trigonal MnMgBr₆ (space group P312) by TASK → maximum site-projected spin moment 3.531 Bohr magnetons
Zr8Rh (space group I4/mmm) by rVV10 → formation energy per atom -0.12 eV per atom
rhombohedral CaGeTe₂ (space group R-3m) by HSE06 hybrid DFT → lattice parameter a 4.360 Å, length of lattice vector c 21.64 Å, ρ 5.144 g/cm3, mean NN distance 3.061 Å
MgNa2SnTe4 (space group I-4) by HSE06 hybrid DFT (remark: doubtful: it relaxed to a cell whose proportions differ from the given one's by over 8%; without LO-TO splitting) → highest Γ-point phonon frequency 254 cm⁻¹
orthorhombic TiCdO₃ (space group Pna2₁), -0.75% (010) biaxial strain by DFT (PBEsol) → lattice parameter a 5.377 Å, cell length b 5.325 Å, length of lattice vector c 7.593 Å, ρ 6.364 g/cm3, mean NN distance 1.979 Å, minimum distance from Ti to its nearest neighbors 1.907 Å; vs experimental value: TiCdO3 (Pna21): a = 5.417, b = 5.348, c = 7.615 Å (diffraction, on the paper's own axes); unstrained TiCdO3 (perovskite type, Pnma): density = 6.33 g/cm³ (X-ray cell volume)
tetragonal Ga₄CuNi₂Pt (space group P4mm) by r2SCAN meta-GGA → formation energy per atom -0.30 eV per atom
α-Li₃N, +2.4% (0001) biaxial strain by DFT (PBEsol) → volume per atom 11.4 Å3/atom; vs experimental value: unstrained Li3N (P6/mmm): volume = 11.36 Å³/atom (diffraction)
tetragonal AgLa₃N₃ (space group P4/mmm) by MACE-MPA-0 (machine-learned potential) → volume per atom 18.8 Å3/atom
trigonal Zr₃HfSb₂P₂ (space group P3m1) by PET-OMAD-S (machine-learned potential) (remark: without LO-TO splitting) → highest Γ-point phonon frequency 382 cm⁻¹
rhombohedral Mn₆Te₅S (space group R32) by r2SCAN meta-GGA (remark: not the ground state; doubtful: it relaxed to a cell whose proportions differ from the given one's by over 8%) → N(E) within ~0.4 eV of EF 0.215 states/eV per atom, spin polarization around the Fermi energy 6.33 %, maximum site-projected spin moment 4.365 Bohr magnetons
tetragonal Ga₄CoSc₅ (space group P4/mmm), -2% (001) biaxial strain by PBEsol+SOC → N(E) within ~0.2 eV of EF 0.462 states/eV per atom, maximum site-projected spin moment 0.744 Bohr magnetons, maximum on-site orbital magnetic moment (absolute value) 0.035 Bohr magnetons
rhombohedral TlOsBr₆ (space group R-3m), lattice parameters set to OsTlCl₆ values by HSE06 hybrid DFT → maximum site-projected spin moment 1.961 Bohr magnetons
tetragonal AlKSe₂ (space group I4/mcm) by DFT (PBEsol) (remark: without LO-TO splitting) → highest Γ-point phonon frequency 398 cm⁻¹
monoclinic HfCd₃Se₂Br₆ (space group P2₁/c) by DFT (PBEsol) (remark: doubtful) → directionally averaged hole effective mass (harmonic mean) 1.404 m₀
HfZrTiSe6 (space group Cm), on the lattice of HfZrTiS6 by DFT-LDA → N(E) within ~0.2 eV of EF 0.201 states/eV per atom
Au7AgCoSn3 (space group Imm2) by PET-OMat-S (machine-learned potential) → formation energy per atom 0.00 eV per atom
monoclinic Ni₂VSe₆ (space group C2/m) by HSE12s → calculated electronic band gap 0.00 eV
trigonal SnTiS₂Se₂ (space group P-3m1) by r²SCAN+D3(BJ) → ρ 4.753 g/cm3, mean NN distance 2.543 Å, lattice parameter a 3.622 Å, length of lattice vector c 23.91 Å, mean bond length between the Sn site and its 6 nearest neighbours 2.608 Å
tetragonal GaNi₆Ti (space group P4/mmm) by r2SCAN meta-GGA → ρ 8.707 g/cm3, mean NN distance 2.500 Å, lattice parameter a 3.568 Å, length of lattice vector c 7.035 Å, mean bond length between the Ti site and its 12 nearest neighbours 2.518 Å
tetragonal Ru₂TaMg (space group P4/mmm) by DFT (PBEsol) → second-order elastic constant C13 108.6 GPa, second-order elastic constant C33 253.8 GPa, second-order elastic constant C44 80.38 GPa, Poisson's ratio from the Hill-averaged bulk and shear moduli 0.282, longitudinal wave speed cL in a polycrystal 5.267 km/s, aggregate shear-wave velocity VS 2.902 km/s
monoclinic C₂H₈N₄O₃ (space group P2₁/c), at 1.5 GPa by r²SCAN+D3(BJ) → directionally averaged hole effective mass (harmonic mean) 3.269 m₀
CuInSn (space group Fmm2) by DFT-LDA → calculated electronic band gap 0.00 eV
tetragonal MgBaPH (space group P4/nmm), lattice parameters set to BaMgAsH values by HSE06 hybrid DFT → calculated direct gap Eg,dir 2.327 eV, G_VRH 24.31 GPa, Young's modulus (Voigt–Reuss–Hill average) 59.03 GPa, second-order elastic constant C11 88.84 GPa, second-order elastic constant C12 5.59 GPa, second-order elastic constant C13 20.63 GPa
tetragonal Al₄BSb₅ (space group I-4m2) by r2SCAN meta-GGA → directionally averaged hole effective mass (harmonic mean) 0.185 m₀
orthorhombic Mo₄CrNb (space group Cmmm) by SevenNet-0 (machine-learned potential) → volume per atom 15.7 Å3/atom
tetragonal Au₆PdMg (space group I4/mmm) by DFT (PBEsol) → volume per atom 16.6 Å3/atom
monoclinic Zr₂La₂O₇ (space group C2/m) by DFT (PBEsol) → volume per atom 17.9 Å3/atom; vs experimental value: Zr2La2O7 (Fd-3m): volume = 14.26 Å³/atom (diffraction)
C10HgMn2O10 (space group P-1) by HSE06 hybrid DFT → calculated electronic band gap 3.76 eV
Ba2FeMoO6 (space group P4/mmm) by HSE06 hybrid DFT (remark: doubtful) → magnetization M 0.40 μB per atom; vs experimental value: Ba2FeMoO6 (Fm-3m): saturation moment per atom = 0.36 μB (powder, SQUID magnetometry)
cubic ZnPd₂Ag (space group Fm-3m) by optB88-vdW (remark: doubtful) → average Fermi velocity 8.585 10⁵ m/s
Zr4MoN4 (space group I4/m), +0.75% biaxial strain in the (001) plane by PET-MAD-S 1.6 (machine-learned potential) → ΔE vs. the undeformed cell 2.265 meV atom⁻¹, half-trace of the in-plane stress tensor (compression negative) 3.722 GPa
cubic Os₃Si (space group Fm-3m) by r2SCAN meta-GGA → N(E) within ~0.2 eV of EF 1.246 states/eV per atom, average Fermi velocity 2.895 10⁵ m/s